SevenNet-0 (machine-learned potential) gives Na3 S4 Ta1 (#121) a B0 of 22 GPa.

Experimentally, unstrained HfO2 (P21/c) has a volume of 11.53 Å³/atom (diffraction). DFT-PBEsol gives t-HfO₂ (under biaxial strain of +1.2% in the (100) plane) an average volume per atom of 11.1 Å^3/atom.

DFT-r2SCAN gives Sb1 Sc1 (#194) (pressure: 2 GPa) a basal-plane ρλ of 46.77 10⁻¹⁶ Ω m² and a c-axis resistivity–mean free path product of 69.61 10⁻¹⁶ Ω m².

DFT-HSE06 predicts that F6 Mg1 Zn2 (#162) (pressure: 4 GPa) has a calculated smallest direct gap of 7.533 eV.

DFT-r2SCAN predicts that Ag1 Ge1 In1 Se4 (#82) (+0.5% [001] uniaxial strain) has a strain energy Es of 0.056 meV/atom and an applied uniaxial stress (σ > 0 for tension) of 0.133 GPa.

vdW-DF2 predicts that B1 Ga3 P6 Sb2 (#25) has an average volume per atom of 23.1 Å^3/atom.

SCAN gives Al1 Co2 Ge2 (#164) (+2% (0001) biaxial strain, out-of-plane dimension fixed) a calculated band gap of 0.00 eV.

DFT-r2SCAN predicts that c-BN (+3.6% uniaxial deformation along [111], cell otherwise fixed) has a mean nearest-neighbour (NN) spacing of 1.569 Å, a shortest N–X distance (X in the first shell) of 1.569 Å and a largest N–ligand distance in the first coordination shell of 1.626 Å.

DFT-HSE06 predicts that Ga4In (C2/m) has a density of electronic states g(E) within roughly 0.2 eV on either side of the Fermi level of 0.283 states/eV per atom.

DFT-r2SCAN gives As1 Br4 Fr2 I1 (#107) an effective mass of electrons of 0.94 mₑ.

DFT-HSE06 gives Al1 In2 N4 Sc1 (#38) (pressure: 5 GPa) a calculated smallest direct gap of 2.498 eV.

r2SCAN+rVV10 gives O1 Sc2 Zn1 (#160) a density of electronic states g(E) within roughly 0.2 eV on either side of the Fermi level of 0.731 states/eV per atom and an average Fermi velocity of 2.559 10⁵ m/s.

When YInO3 (P63cm) at ambient pressure is measured, the volume is 13.86 Å³/atom (diffraction). DFT-r2SCAN gives orthorhombic YInO₃ (pressure: 1.5 GPa) an average volume per atom of 12.8 Å^3/atom.

WC gives Cd1 S3 Te1 Zn3 (#8) (+1.5% [100] uniaxial strain) an average volume per atom of 23.1 Å^3/atom.

In experiments on unstrained CaO (NaCl type, Fm-3m), the smallest direct gap is 6.88 eV (single crystal, 2 K, direct gap at X point). r2SCAN+D3(BJ)-ATM predicts that rocksalt CaO (#225) (under biaxial strain of -1.6% in the (111) plane) has a calculated smallest direct gap of 4.510 eV.

DFT (LDA) gives Zn2CdS2Se (P3m1) a density of electronic states g(E) within roughly 0.2 eV on either side of the Fermi level of 0.204 states/eV per atom.